| Compound | Space group | Functional | Theoretical bandgap energy [eV] | measured |
|---|---|---|---|---|
| TlTeBrF₆ | #160 | HSE06 | 3.07 | - |
| Na3PdSb | P213 | HSE06 | 0.00 | - |
| jimboite (manganese orthoborate) | - | HSE06 | 4.22 | - |
| Na₂LaYS₄ | #166 | HSE06 | 3.17 | - |
| lithium rubidium sulphate (RbLiSO₄) | #33 | PBE0 | 7.83 | - |
| RbTaN₂ | #122 | HSE06 | 3.46 | RbTaN2 (Pbca): band gap 2.5 eV (powder, diffuse reflectance) |
| NaMn₄O₈ | #12 | r²SCAN | 0.00 | - |
| Zn₂NI | #62 | HSE06 | 2.93 | - |
| PtSe₂Br₆ | #2 | HSE06 | 2.21 | - |
| KAgCu(CN)₃ | #8 | r²SCAN | 3.09 | - |
| NaBeSb | #129 | HSE06 | 1.01 | - |
| aluminium arsenite (AlAsO₃) | #62 | HSE06 | 4.86 | - |
| La2MnPdO6 | P21/c | PBE | 0.00 | - |
| Rb₂PdI₄ | #123 | HSE06 with spin-orbit coupling | 1.67 | - |
| LuZnON | #156 | HSE06 | 3.16 | - |
| lutetium oxide bromide (LuOBr) | #129 | HSE06 | 5.69 | - |
| Na₃Mn₂O₅ | #2 | r2SCAN+U | 1.15 | - |
| RbAl2TaTe6 | P1 | HSE06 | 1.46 | - |
| KRuO₄F | #146 | GW (G0W0@HSE06) | 4.88 | - |
| Ra₂SrMoO₆ | #87 | HSE06 | 3.50 | - |
| Ca₂Ge₃O₈ | #166 | HSE06 | 4.58 | - |
| CsScTeS | #62 | r²SCAN | 1.37 | - |
| β-BaZn₂As₂ | - | HSEsol | 0.15 | band gap 0.23 eV (tetragonal ThCr2Si2-type (beta), ceramic, four-probe dc conductivity) |
| BaHg₂F₆ | #174 | DD-r2SCANH with spin-orbit coupling | 5.48 | - |